First-principles data

Q: What does r2SCAN meta-GGA give for ThHfN2 (space group R-3m)?
A: The calculated E_g is 0.0 eV.

Task: estimate the r²SCAN+rVV10 result for OsSbP (space group P21/c).
Answer: calculated E_g 0.6 eV

Task: estimate the r²SCAN+rVV10 result for NaMn2Mo2O10H3 (space group C2/m).
Answer: calculated E_g 1.8 eV

Task: estimate the r2SCAN meta-GGA result for Th2Mn3Ge2C2 (space group I4/mmm).
Answer: calculated E_g 0.0 eV

Q: What does r²SCAN+rVV10 give for VIBr2 (space group Ama2)?
A: The calculated E_g is 0.0 eV.

Task: estimate the DD-r²SCANH with spin-orbit coupling result for Na2Cd4S5 (space group P3m1).
Answer: calculated E_g 2.6 eV

Task: estimate the HSEsol result for CdGaAlS4 (space group I-4).
Answer: calculated E_g 3.5 eV

Task: estimate the HSE06 hybrid DFT result for K2NaGaP2 (space group Ibam).
Answer: calculated E_g 2.3 eV

Task: estimate the HSE06 hybrid DFT result for ZrRhAs (space group F-43m).
Answer: calculated E_g 1.7 eV

Task: estimate the r2SCAN meta-GGA result for LiF (space group Pm-3n).
Answer: calculated E_g 7.4 eV
In experiments on LiF (NaCl structure, Fm-3m), the band gap is 13.6 eV.

Task: estimate the r²SCAN+U result for Fe8GeSi3O16 (space group P-4m2).
Answer: calculated E_g 2.5 eV

Task: estimate the r²SCAN+U result for SrMnO3 (space group C2221).
Answer: calculated E_g 2.4 eV
Measurements on SrMnO3 (4H hexagonal perovskite, P63/mmc) find a band gap of 2.5 eV (film, UV-Vis transmission).

Task: estimate the DD-r²SCANH with spin-orbit coupling result for Rb3P7 (space group P41).
Answer: calculated E_g 3.9 eV

Task: estimate the HSE06 hybrid DFT result for Cs2CaYBr6 (space group P-6m2).
Answer: calculated E_g 0.8 eV

Task: estimate the HSE06 hybrid DFT result for Tl3InAs2 (space group P-1).
Answer: calculated E_g 0.0 eV

Q: What does HSE06 hybrid DFT give for SrCaPb (space group P4/nmm)?
A: The calculated E_g is 0.9 eV.

Task: estimate the r²SCANh result for LaBN2 (space group R-3c).
Answer: calculated E_g 3.1 eV

Task: estimate the HSE06 hybrid DFT result for KAs (space group P212121).
Answer: calculated E_g 1.4 eV

Task: estimate the DD-r²SCANH with spin-orbit coupling result for BiHgS2Br (space group C2/m).
Answer: calculated E_g 1.9 eV

Q: What does r2SCAN meta-GGA give for Mg5Au5Sn7 (space group R3m)?
A: The calculated E_g is 0.0 eV.

Q: What does GW (G0W0 from r²SCAN) give for BaIBr (space group Pnma) (start: r²SCAN)?
A: The calculated E_g is 5.7 eV.
In the lab, it shows a band gap of 5.58 eV (measured exciton peak).

Task: estimate the HSE06 hybrid DFT result for PaRu2Tl (space group Fm-3m).
Answer: calculated E_g 0.0 eV

Task: estimate the HSE06 hybrid DFT result for InNbI8 (space group Cmcm).
Answer: calculated E_g 1.5 eV

Q: What does r2SCAN meta-GGA give for LiTl3Mo2O8 (space group P63mc)?
A: The calculated E_g is 4.0 eV.

Q: What does r2SCAN meta-GGA give for Na4SrSI4 (space group P42/m)?
A: The calculated E_g is 4.0 eV.

Task: estimate the HSE06 hybrid DFT result for Ta3TeI4Br3 (space group P3m1).
Answer: calculated E_g 1.4 eV

Task: estimate the an optimally tuned hybrid with spin-orbit coupling result for double perovskite Sr2CaTeO6.
Answer: calculated E_g 6.4 eV
When it is measured, the band gap is 3.75 eV (monoclinic double perovskite, ceramic, UV-vis diffuse reflectance).

Q: What does HSE06 hybrid DFT give for double perovskite LiLa2NbO6?
A: The calculated E_g is 5.2 eV.

Q: What does HSE06 hybrid DFT give for Ca2Hf3Ta2O13 (space group P-1)?
A: The calculated E_g is 5.0 eV.

Task: estimate the an optimally tuned hybrid with spin-orbit coupling result for BaB2S2O10 (space group P3221).
Answer: calculated E_g 10.1 eV

Q: What does HSE06+D3 give for beta-Cu2HgI4 (space group I-42m)?
A: The calculated E_g is 1.9 eV.
In experiments on Cu2HgI4 (I-42m), the band gap is 1.96 eV (film, optical measurement).

Task: estimate the HSE06 hybrid DFT result for SnAsPS (space group Pmn21).
Answer: calculated E_g 0.9 eV